Computed values

According to PET-OMat-S (machine-learned potential), Al3 Cr1 Sc2 Ti2 (I-4m2, tetragonal) has a c44 of 54.95 GPa, a ν_VRH of 0.316, a longitudinal wave speed cL in a polycrystal of 6.278 km/s, a shear sound speed (polycrystalline) of 3.258 km/s and a θD from elastic constants of 422.3 K. At the DFT (r2SCAN) level, Ti3Ni2Ga3 (P-62m) shows a volumetric mass density of 6.761 g/cc, an avg. NN distance rNN of 2.536 angstrom, a lattice parameter a of 6.602 angstrom, a c-axis lattice parameter of 3.059 angstrom and an average distance from the Ni site to its 11 nearest neighbors of 2.629 angstrom. When unstrained PbO2 (P42/mnm) is measured, the volume is 13.88 Å³/atom (diffraction). At the DFT (PBEsol) level, pyrite-type lead dioxide (Pa-3, cubic) (+3% uniaxial strain parallel to [111]) shows an atomic volume of 13.0 Å³ per atom. According to DFT (r2SCAN), Cu2 Ge1 Mg1 Te4 (Fmm2, orthorhombic) has a lattice parameter a of 8.717 angstrom, a cell parameter along the b axis of 8.719 angstrom, a c-axis lattice parameter of 11.97 angstrom, a volumetric mass density of 5.364 g/cc and an avg. NN distance rNN of 2.610 angstrom. At the ωB97X level, MgSiAsP (Cc) (P1 order with 67% unlike pairs) (remark: doubtful: it includes the strain energy of another functional's geometry) shows an energy relative to the ordered I212121 structure of -3.101 meV per atom. At the DFT (PBEsol) level, Mg1 Ni9 Y2 (R3m, rhombohedral) ((10-10) plane strained biaxially by +1.5%, remaining dimensions unchanged) shows an avg. NN distance rNN of 2.518 angstrom, a distance from nickel to the closest atom in its first coordination shell of 2.407 angstrom and a d_max from Ni to its first coordination shell of 2.489 angstrom. At the BEEF-vdW level, Rh1 Ta1 (P4/mmm, tetragonal) shows a mean density of states in a window of roughly ±0.2 eV centred on EF of 0.779 states/eV per atom, an average Fermi velocity of 6.069 10⁵ m/s, a Hill shear modulus of 84.41 GPa, a Young's modulus (Voigt–Reuss–Hill average) of 225.9 GPa, a c11 of 380.7 GPa and a c12 of 137.1 GPa. According to DFT (PBEsol), T′-phase lanthanum cuprate has a mean density of states in a window of roughly ±0.2 eV centred on EF of 0.136 states/eV per atom. At the vdW-DF-C09 level, ordered Mg0.6Hg0.4Se0.4Te0.6 (Imm2, orthorhombic) shows an electron effective mass of 0.12 m_0. At the r2SCAN+rVV10 level, Ca1 F8 O2 V2 (C2/m, monoclinic) (under 1 GPa) shows a calculated energy band gap of 3.39 eV. According to r2SCAN+SOC, Ir1 N1 Ti3 (Pm-3m, cubic) has a mean density of states in a window of roughly ±0.2 eV centred on EF of 0.610 states/eV per atom. At the PET-MAD-S 1.6 (machine-learned potential) level, Cu3W13 (Amm2) shows an incompressibility of 240 GPa. According to vdW-DF-C09, 1T-hafnium disulfide has an electron effective mass of 0.52 m_0. According to DFT (r2SCAN), Pd2 Se3 (R-3, rhombohedral) (in the Pd2Te3 lattice) has an avg. NN distance rNN of 2.608 angstrom and an average distance from the Se site to its 4 nearest neighbors of 2.673 angstrom. At the DFT (r2SCAN) level, As2 Mo1 Ni9 (P4/mmm, tetragonal) shows a mean density of states in a window of roughly ±0.4 eV centred on EF of 0.989 states/eV per atom. At the PBEsol+DMFT level, Ge2 Hf2 Ni4 Si2 Zr1 (Immm, orthorhombic) shows a max. long-lived d moment (PM state) of 0.045 μB, a maximum instantaneous local moment of a d shell of 1.004 μB and a quasiparticle mass enhancement 1/Z of 1.157. According to DFT (r2SCAN), C1 Mo2 N3 Ta2 (P3m1, trigonal) (-1% uniaxial strain parallel to [0001]) has a lattice parameter a of 2.917 angstrom, a c-axis lattice parameter of 11.42 angstrom, a volumetric mass density of 11.99 g/cc, an avg. NN distance rNN of 2.191 angstrom, a distance from carbon to the closest atom in its first coordination shell of 2.173 angstrom and a d_max from C to its first coordination shell of 2.229 angstrom. According to PBEsol+DMFT, Ca2 Fe1 Ni3 P4 (P-4m2, tetragonal) (remark: not the ground state) has a max. long-lived d moment (PM state) of 1.022 μB, a maximum instantaneous local moment of a d shell of 1.966 μB and a quasiparticle mass enhancement 1/Z of 1.710. At the r2SCAN+rVV10 level, Sr4Pt3P (Pmm2) shows a mean density of states in a window of roughly ±0.2 eV centred on EF of 0.263 states/eV per atom. According to DFT (LDA), C12H10Cl2ZnN2O4 (P-1, triclinic) (remark: doubtful: it includes the strain energy of another functional's geometry) has a ΔHf of -0.49 eV atom⁻¹. According to r2SCAN+SOC, Ru1 V2 (P-3m1, trigonal) has a mean density of states in a window of roughly ±0.2 eV centred on EF of 0.522 states/eV per atom. In experiments on Cr1 Na1 Se2 (R-3m), the ordered moment is 2.3 μB (for Cr, neutron diffraction). According to DFT (PBEsol), Cr1 Na1 Se2 (P-3m1, trigonal) has a c44 of 26.19 GPa, a highest spin magnetic moment among all atomic sites of 2.955 μB, a spin-orbit-induced magnetic anisotropy energy (positive for an easy axis) of 0.007 meV per atom, a uniaxial magnetocrystalline anisotropy constant Ku (positive for easy axis) of 0.055 MJ/m³, an orbital magnetic moment of the most magnetic element of 0.004 μB and a ν_VRH of 0.257. According to DFT (PBEsol), Mo1 Nb7 (I4/mmm, tetragonal) (remark: without LO-TO splitting) has a highest optical phonon frequency at Γ of 233 1/cm. At the DFT (r2SCAN) level, Cu1 O2 Sr1 (Cmcm, orthorhombic) (-1.2% uniaxial strain parallel to [001]) shows a mean density of states in a window of roughly ±0.2 eV centred on EF of 0.169 states/eV per atom, an E_strained − E_unstrained of 1.432 meV per atom and a uniaxial tensile stress (negative in compression) of -2.400 GPa.